Computed values

crystal & symmetry & case & functional & remark & result & experiment \\
\hline
LiAlO$_2$ (lithium aluminate) & #156 & - & SevenNet-0 (machine-learned potential) & - & volume 10.4 Å³/atom & LiAlO2 (P41212): volume = 10.43 Å³/atom (345 K, diffraction) \\
ordered Hf$_{0.5}$Ti$_{0.5}$N & #59 & -3% biaxial strain in the (001) plane & PBE & - & lowest optical phonon at the zone centre (negative if imaginary) 125.5 cm⁻¹ & - \\
ZrCo$_3$B$_2$ & #191 & - & PET-OMAD-S (machine-learned potential) & without LO-TO splitting & top optical phonon 655 cm-1 & - \\
Sn$_3$CGe$_2$ & #156 & - & PBE & - & bulk modulus 56 GPa & - \\
HfPtS$_4$ & #10 & +2.4% biaxial strain in the (100) plane, other dimensions held & PBE+D3(BJ) & - & energy relative to the unstrained cell 10.84 meV/atom; mean in-plane stress, positive in tension 3.620 GPa & - \\
InTe (indium monotelluride) & - & two-dimensional crystal & HSE06@PBE & - & electron affinity 3.86 eV & - \\
HfZrSi2O8 & I-4m2 & +1.6% biaxial strain in the (001) plane, other dimensions held & PBE & doubtful & hole mass (harmonic mean over directions) 2.377 m_e & - \\
ordered Ba$_{0.5}$Sr$_{0.5}$HfO$_3$ & #123 & -1.5% biaxial strain in the (110) plane & PBEsol & - & strain normal to the (110) plane 1.028 % & - \\
spinel ZnCr2S4 & Fd-3m & - & PET-OMat-S (machine-learned potential) & - & lowest optical phonon at the zone centre (negative if imaginary) 114.7 cm⁻¹ & - \\
ordered TiCl$_{1.5}$I$_{1.5}$ & #6 & - & RPBE & - & net moment 0.00 μB/atom & - \\
VSn2S6 & - & sheet, +1% biaxial strain in its plane & PBEsol & doubtful & mean distance to the nearest neighbour 2.440 Å; height between the outermost atoms 3.015 Å; shortest distance from S to its first shell of neighbours 2.333 Å; longest distance from S to its first shell of neighbours 2.624 Å & - \\
In$_3$Ga$_2$AlP$_6$ & #156 & - & PET-MAD-S 1.6 (machine-learned potential) & - & energy of formation -0.44 eV/atom & - \\